| Crystal | Symmetry | Case | Theory | Remark | Result | lab value |
|---|---|---|---|---|---|---|
| MnCo$_{7}$ | P4/mmm, no. 123 | - | MEAM (force field) | - | C44 98.54 GPa | - |
| Ga6P5As | C222 | - | PBE0@PBE | - | calculated lowest direct bandgap 2.830 eV | - |
| lithium orthotantalate (Li$_{3}$TaO$_{4}$) | Pmn2$_{1}$, no. 31 | - | PET-OMat-S (machine-learned potential) | - | atomic volume 11.6 Å^3/atom | Li3TaO4 (C2/c): volume 9.43 Å³/atom (293 K, diffraction) |
| rock-salt chromium monocarbide | - | - | TPSS | - | density of electronic states g(E) within roughly 0.4 eV on either side of the Fermi level 1.041 states/eV per atom | - |
| Pb$_{2}$GeSiO$_{8}$ | Cmm2, no. 35 | under biaxial strain of +1.5% in the (010) plane | LDA | - | calculated band gap E$_{g}$ 0.00 eV | - |
| LiBiSn$_{2}$O$_{6}$ | R3, no. 146 | external pressure of 4 GPa | PBE | - | calculated lowest direct bandgap 2.819 eV | - |
| MnVAs$_{2}$Br$_{2}$ | Pm, no. 6 | - | LDA | - | net magnetic moment μ 0.30 μ_B/atom | - |
| LuIn3 | Pm-3m | - | rSCAN | - | density of electronic states g(E) within roughly 0.2 eV on either side of the Fermi level 0.406 states/eV per atom | - |
| Li$_{2}$FeCoO$_{4}$ | P2/m, no. 10 | - | PET-OMat-S (machine-learned potential) | - | ΔE relative to C2/m 1.36 meV atom⁻¹ | - |
| Cr₂AlNbSe₆ | R3, no. 146 | under biaxial strain of +0.75% in the (0001) plane | PBEsol | - | net magnetic moment μ 0.40 μ_B/atom | - |
| Fe$_{5}$Ni | R-3m, no. 166 | under biaxial strain of +0.8% in the (11-20) plane | PBE | - | largest local spin magnetic moment μ$_{spin}$ 2.816 μ_B; elastic strain energy 0.425 meV atom⁻¹; mean in-plane normal stress in the tension-positive convention 0.642 GPa | - |
| indium nitride (InN) | F-43m, no. 216 | - | PBE | - | atomic volume 16.1 Å^3/atom | InN (P63mc): volume 15.39 Å³/atom (diffraction) |
| CSiO$_{4}$ | P2$_{1}$, no. 4 | - | PBEsol | - | ⟨d⟩ from the C site to its 4 NNs 1.400 Å | - |
| BiSbSe$_{3}$ | - | atomically thin sheet | rev-vdW-DF2 | doubtful | conduction band minimum below the vacuum level 5.13 eV | - |
| PbTiO$_{2}$Te | P4mm, no. 99 | - | SevenNet-l3i5 (machine-learned potential) | - | minimum optical phonon frequency ω$_{min}$ at the Γ point (imaginary modes negative) 53.28 cm-1 | - |
| tetragonal zirconium oxysulfide | - | under biaxial strain of +0.75% in the (001) plane | PBE | doubtful | relative permittivity ε$_{r}$ (electronic contribution, averaged over directions) 10.27; polarization-averaged long-wavelength refractive index 3.205 | - |